Calculated properties

According to PBEsol, the IrCo₆ (101̄1) surface in R3̄ (4.2 Å slab) has an electron work function of 4.41 eV.
At the PET-OMat-S (machine-learned potential) level, the HfNiGeSi (100) surface in Pmn2₁ (3.9 Å slab) shows a surface energy σ of 1.25 J m⁻².
At the PBE+D3(BJ) level, a sheet of NbWS3Se in Cm (1 layer) shows an average DOS within approximately ±0.2 eV of the Fermi level of 0.455 states/eV per atom.
According to HSE06, the In₂Al₃P₅ (100) surface in Imm2 (4.0 Å slab) has a calculated Eg^dir of 2.738 eV.
At the HSE06 level, a Re_Mo center (site 1 of 3) in WMo₃S₄Te₄ in P3m1 (1-in-9 replacement) shows a highest spin magnetic moment among all atomic sites of 0.270 μB.
At the PBEsol level, the (110) surface of GeSiO4 in I41md (8.6 Å film) shows an E_vac − E_VBM of 8.45 eV.
Experiment gives TaCo3 (R-3m) a volume of 12.21 Å³/atom (diffraction). At the PET-OMat-S (machine-learned potential) level, TaCo₃ in R3̄m shows a cell volume per atom of 12.0 Å3/atom.
According to PBE, Cl substituting for Se in a sheet of GePtS2Se2 (1 in 12) (remark: doubtful: it includes the strain energy of another functional's geometry) has a substitution energy E_sub of 0.10 eV.
At the rev-vdW-DF2 level, PbSnGeTe4 in R3m shows an average DOS within approximately ±0.2 eV of the Fermi level of 0.563 states/eV per atom.
At the PBE level, a (010) film of CaSb2 (about 9 Å thick, with Ba for the outermost Ca) shows an average nearest-neighbour interatomic distance of 3.046 angstrom, a distance between the outermost atomic planes of 7.437 angstrom and a nearest-neighbor distance between a substituted site and the rest of the film of 3.466 angstrom.
At the rev-vdW-DF2 level, MnFeP2S6 in C2 shows a lattice parameter along the a axis of 5.905 angstrom, a b of 10.22 angstrom, a c-axis lattice parameter of 6.600 angstrom, a theoretical density of 3.193 g/cm3, an average nearest-neighbour interatomic distance of 2.140 angstrom and a β (conventional cell) of 107.5 °.
According to PBE+D3(BJ), a V_Nb× center in niobium diselenide (NbSe₂) in P6₃/mmc (niobium-rich, 24 atoms/cell) has an energy of formation of 4.37 eV.
According to B3LYP, SnSi9 in R3m (remark: doubtful) has a calculated maximum bandgap in the neighbourhood of the Fermi energy of 1.081 eV and a calculated highest occupied to lowest unoccupied eigenvalue gap of 1.081 eV.
According to PBEsol, a N_C center in TiNbC₂ in R3̄m (1-in-14 replacement) has an average DOS within approximately ±0.4 eV of the Fermi level of 0.322 states/eV per atom.
According to PBE, a neutral P vacancy (next to 3 Ru and 6 Sc) in ScRuP in P-62m (27-atom cell) has a mean outward relaxation of the nearest neighbours around the defect of 0.001 angstrom and a maximum atomic displacement in the host lattice of 0.192 angstrom.
According to PBEsol, Hf3ZrGe2Si6 in C2 has a cell volume per atom of 16.3 Å3/atom.
According to PBEsol, the Pb₂SSe (112̄0) surface in P3m1 (10.1 Å slab) has an average nearest-neighbour interatomic distance of 2.757 angstrom, an extent of the slab's atomic coordinates along the surface normal of 7.678 angstrom and a minimum nearest-neighbour distance of 2.651 angstrom.
According to r2SCAN, the Nb₆AsP₅ (010) surface in Imm2 (15.1 Å slab) (remark: doubtful: it includes the strain energy of another functional's geometry) has a surface energy σ of 2.90 J m⁻².
At the LDA level, chalcopyrite CuBS₂ (remark: doubtful: it includes the strain energy of another functional's geometry) shows an E_form of -0.54 eV/atom.
According to PBEsol, a neutral As interstitial in zinc-blende InAs in F-43m (32-atom cell, As-rich) has an energy of formation of 2.55 eV.
According to PBE, a neutral C interstitial in FePtNi in Cm (36-atom cell) has a maximum atomic displacement in the host lattice of 0.153 angstrom.
As measured, bulk Cu2CdGeSe4 (I-42m) has a band gap of 1.29 eV (300 K). According to HSE06, the (100) surface of stannite Cu2CdGeSe4 in I-42m (14.3 Å film) has a calculated Eg^dir of 1.466 eV.
At the PBE level, Mn₂FeCo in P4mm shows an average DOS within approximately ±0.4 eV of the Fermi level of 1.043 states/eV per atom, a spin polarization near the Fermi level of 37.81 %, a Voigt–Reuss–Hill shear modulus of 99.14 GPa, a Young's modulus (Voigt–Reuss–Hill average) of 251.7 GPa, an elastic tensor component C11 of 268.1 GPa and an elastic tensor component C12 of 132.6 GPa.
According to r2SCAN+rVV10, a neutral Cu-on-In antisite in Cu2InGaO4 in P-6m2 (48-atom cell) has a total magnetic moment per cell of 2 μB and a highest spin magnetic moment among all atomic sites of 0.865 μB.
At the r2SCAN+rVV10 level, a Ti_Nb center (site 2 of 4) in Nb₂AsP in P1 (1-in-12 replacement) (remark: doubtful: it includes the strain energy of another functional's geometry) shows a substitution energy E_sub of -0.05 eV.
At the HSEsol level, Mg2Sc2InGaC4 in I-42m shows a calculated bandgap of 1.46 eV.
According to PBEsol, a Hg_Ti center (site 2 of 2) in Ti₄C₃ in R3̄m (1-in-16 replacement) has a lattice parameter along the a axis of 3.527 angstrom, a c-axis lattice parameter of 24.44 angstrom, a mean distance between the dopant and its 4 nearest neighbours of 2.383 angstrom and a relative variation of the volume per atom of 1.601 %.
According to PBE, a sheet of WMoO4 in Cm (3 layers) has an E_vac − E_CBM of 5.49 eV.
Measurements on TiSi2 (Fddd) find a work function of 3.95 eV. At the PBEsol level, the C54 titanium disilicide (010) surface in Fddd (8.2 Å slab) shows an electron work function of 4.56 eV.
When WSSe (alloy, P63/mmc) is measured, the optical gap is 1.77 eV (1 layer, micro-photoluminescence peak). At the r2SCAN+rVV10 level, WSSe in R3m shows a calculated Eg^dir of 1.950 eV.
At the HSE06@PBE level, a sheet of Hg3B2O6 in R-3c (1 layer) shows an E_vac − E_CBM of 2.71 eV.
Experimentally, bulk FePd3 (Pm-3m) has a band gap of 0 eV (a metal, no gap). At the PBE level, the FePd₃ (110) surface in Pmmm (6.7 Å slab) shows a calculated bandgap of 0.00 eV.